Computed values

Ti4NbN5 (001) (Immm, #71), 22.6 Å thick film
functional: DFT-PBEsol
density of states within about 0.2 eV of the Fermi level: 0.421 states/eV per atom

AlBSb2 (R3m), Zn dopant on a B site, 1-in-7 replacement
functional: revTPSS
density of states within about 0.4 eV of the Fermi level: 0.148 states/eV per atom

Sr2HfO4 (010) (Pbam, #55), 10.3 Å thick film
functional: PBE0@PBE
theoretical band gap: 5.05 eV

Ca2Pb3Sn3 (P-4m2)
functional: DFT-PBE
volume: 29.0 Å³/atom

CuAu-ordered Ga2PAs, neutral arsenic vacancy defect (Vac_As), relative to the pure elements, supercell of 32 atoms
functional: DFT-PBEsol
defect formation energy: 3.09 eV

AuIn2AgSn (Amm2, #38)
functional: DFT (LDA)
remark: doubtful: it includes the strain energy of another functional's geometry
energy of formation: -0.01 eV/atom

TaNbSb2 (Imm2, #44)
functional: DFT-PBEsol
volume: 20.7 Å³/atom

SiP (C2/m, #12), 2D form, 3 layers thick
functional: HSE06@PBE
theoretical smallest direct gap: 1.857 eV
experiment: bulk SiP (Cmc21): band gap = 1.71 eV

CdZnSe2 (11-20) (P3m1, #156), 8.3 Å thick film
functional: HSE06@PBE
electron affinity: 3.84 eV

YOCl (101) (P4/nmm, #129), 9.9 Å thick film
functional: HSE06@PBE
theoretical band gap: 5.87 eV

MgCdTe2 (P3m1), Sb substituting for Te (site 4 of 6), 1 in 18
functional: DFT-r2SCAN
remark: doubtful: the moment doesn't fit the electron count, so bands are partly filled on this k-mesh
net spin moment of the cell: 0.546 μB
largest spin moment on one atom: 0.116 μB

VMoN2 (P-6m2)
functional: DFT-PBEsol
density of states within about 0.2 eV of the Fermi level: 0.523 states/eV per atom

chalcopyrite AgGaSe2 (I-42d)
functional: SCAN
remark: doubtful: it includes the strain energy of another functional's geometry
energy of formation: -0.48 eV/atom
experiment: formation enthalpy = -239.4 kJ/mol (298 K, EMF)

ZrGeSi4N8 (F-43m)
functional: HSE03
remark: doubtful: it includes the strain energy of another functional's geometry
energy of mixing from GeSi2N4 and ZrSi2N4 in the Fd-3m structure: 25.20 meV/atom

CdZn2Se3 (11-20) (P3m1, #156), 8.3 Å thick film
functional: DFT-PBE
ionization energy: 5.74 eV

Bi2Se3, substitutional chlorine on the selenium site (Cl_Se) (6-fold site) in a sheet, +1% in-plane biaxial strain, 8.33% Cl doping
functional: DFT-PBE
height between the outermost atoms: 6.957 Å
mean distance from the doped site to its 6 nearest neighbours: 3.162 Å
change in area per atom: 0.000 %